Simulation summary

crystal, space group, system, functional, remark, result, observed
TiNbC2, "R-3m, No. 166", -, r2SCAN+rVV10, -, density of states within about 0.2 eV of the Fermi energy 0.301 states/eV per atom; average Fermi velocity 6.507 10⁵ m/s, -
ordered InP0.2As0.8, "R3m, No. 160", "(11-20)-oriented surface, film 4.3 angstroms in thickness", r²SCAN, -, ionisation energy 5.4 eV, -
bcc Co, -, -, r²SCAN, -, density of states within about 0.4 eV of the Fermi energy 0.988 states/eV per atom; electron spin polarization in an energy window around E_F -73.81 %; VRH shear modulus G 104.4 GPa; E_VRH 267.9 GPa; elastic stiffness coefficient c11 282.2 GPa; elastic stiffness coefficient c12 168.1 GPa, "Co (P63/mmc): shear modulus 79.3 GPa, Young's modulus 207 GPa (298 K)"
Cs2SnBr3I3, "Fmm2, No. 42", -, PBE, doubtful: it includes the strain energy of another functional's geometry, formation energy -1.2 eV atom⁻¹, -
CsCl-type LaHg, -, "(110)-oriented surface, film 13.8 angstroms in thickness", r²SCAN, doubtful: it includes the strain energy of another functional's geometry, specific surface energy 0.8 J m-2, -
FeMoSi2, P21, -, PBEsol, -, smallest interatomic separation 2.260 Å, -
Si4CGe3, "Cm, No. 8", "(010)-oriented surface, film 5.5 angstroms in thickness", PBEsol, -, density of states within about 0.2 eV of the Fermi energy 0.315 states/eV per atom, -
Mg3P2, "Pn-3m, No. 224", -, PET-OMAD-S+D3(BJ) (machine-learned potential), -, atomic volume 21 Å³/atom, volume 20.75 Å³/atom (diffraction)
Sr2CN2Cl2, "C2/m, No. 12", "(010)-oriented surface, film 6.3 angstroms in thickness", revPBE+D3(BJ), -, ionisation energy 4.5 eV, -
WC-type NbN, "P-6m2, No. 187", "neutral native N interstitial (N_i), 54-site supercell", PBE, -, largest displacement magnitude among host-lattice atoms 0.634 Å, -
Mg2CdZnO4, "P4/mmm, No. 123", "neutral O vacancy (V_O) (next to 2 Cd and 4 Mg), 32-atom host supercell, chemical potentials taken from the elemental phases", PBE+D3, doubtful: it includes the strain energy of another functional's geometry, E_f 4.2 eV, -
ordered Hf0.8Zr0.2Se2, "P-3m1, No. 164", -, r2SCAN+D3(BJ), -, formation energy -1.6 eV atom⁻¹, -